| formula | symmetry | case | theory | remark | result | experiment |
|---|---|---|---|---|---|---|
| Cd5 Se1 Te4 (010) surface | R3m | 9.1 Å film | r²SCAN | - | EA 3.75 eV | - |
| S1 Se1 W1 | Pm | - | GW (G₀W₀@PBE) | - | theoretical energy band gap 1.34 eV | S1 Se1 W1 (P3m1): optical gap 1.89 eV (film, 1 layer, 4 K, reflectance contrast and photoluminescence) |
| Ga3 In2 N6 Y1 | P31m | - | PBEsol | - | E_form -0.48 eV/atom | - |
| Cd2 Hg1 Se1 Te2 (112̄0) surface | P3m1 | 9.0 Å film | LDA | - | ionization potential (IP) 5.45 eV | - |
| Ge1 Si4 Sn3 | Pm | - | PET-MAD-S 1.6 (machine-learned potential) | - | Hill shear modulus 33.05 GPa; isotropic Young's modulus in the Voigt–Reuss–Hill (VRH) scheme 84.08 GPa; maximum zone-centre phonon frequency ω_max of the modelled cell 467.2 cm-1; formation energy referenced to the R3̄m phases of SiSn and SiGe 26.62 meV/atom; Hill-averaged Poisson ratio 0.272; hardness (Vickers, empirical estimate) 4.991 GPa | - |
| Ag1 Al1 (112̄0) surface | R3̄m | 7.4 Å film | LDA | - | surface formation energy 1.08 J/m^2 | - |
| Cu1 In2 (010) surface | C2/m | 8.9 Å film | PBE | - | workfunction 3.87 eV | - |
| Nb2 Pt1 Ru1 (110) surface | P4/mmm | 8.1 Å film | r²SCAN | - | average DOS within approximately ±0.2 eV of the Fermi level 0.918 states/eV per atom | - |
| Mg1 S5 Zn4 | - | (112̄0) slab, about 8 Å thick (on the ordered crystal's own axes), with Te for the outermost S | HSE06@PBE | - | EA 3.05 eV | - |
| Al3 Hf3 Nb2 | P6₃/mcm | - | PBEsol | - | average DOS within approximately ±0.4 eV of the Fermi level 0.719 states/eV per atom | - |
| NiCuAl | P3m1 | (11-20) surface, 6.7 Å film | PBEsol | - | workfunction 4.50 eV | - |
| Au3 Li1 | - | (111) slab, about 9 Å thick, with Hg for the outermost Au | vdW-DF-C09 | - | theoretical energy band gap 0.00 eV | - |
| S1 Se1 Zn2 | P3m1 | - | HSE06@PBE | - | theoretical energy band gap 2.63 eV | - |
| Au1 Li1 Zn2 | Fm3̄m | neutral antisite Au on the Zn sublattice, 32-atom cell, from the pure elements | PBEsol | - | formation enthalpy 0.13 eV | - |
| O1 S1 Zr1 (001) surface | P2₁3 | 8.5 Å film | SevenNet-0+D3(BJ) (machine-learned potential) | - | surface formation energy 1.63 J/m^2 | - |
| Pt3Ge2 | Cmcm | (100) surface, 5.3 Å film | optB88-vdW | - | workfunction 5.32 eV | - |
| CuGaPCl | R3m | - | RPBE | - | orientationally averaged effective hole mass (harmonic average) 0.393 m_e | - |
| O5 Ta1 V1 (010) surface | P2₁/m | 3.7 Å film | rSCAN | - | ionization potential (IP) 7.23 eV | - |
| Ga2Al2Sb3As | R3m | (11-20) surface, 6.5 Å film | PBE | - | ionization potential (IP) 4.85 eV | - |
| Al1 As1 Au1 Br1 (010) surface | Cc | 18.2 Å film | PBE | doubtful: it includes the strain energy of another functional's geometry | surface formation energy 0.25 J/m^2 | - |
| As1 Ca3 Cl3 | Pm3̄m | S substituting for Cl, 1 in 12 | MACE-MPA-0 (machine-learned potential) | - | substitution energy E_sub 1.01 eV | - |
| C3 N2 Nb1 Zr4 | Imm2 | - | PET-MAD-S 1.6 (machine-learned potential) | - | compression modulus 236 GPa | - |
| Lu₂Zr₂O₇ pyrochlore | - | - | r2SCAN+rVV10 | - | orientationally averaged effective hole mass (harmonic average) 1.235 m_e; Hill shear modulus 97.52 GPa; isotropic Young's modulus in the Voigt–Reuss–Hill (VRH) scheme 249.1 GPa; elastic constant C11 336.5 GPa; elastic constant C12 110.9 GPa; elastic constant C44 88.48 GPa | - |
| niccolite (NiAs) | - | (112̄0) face, 3.6 Å film | PET-OMAD-S (machine-learned potential) | - | surface formation energy 0.80 J/m^2 | - |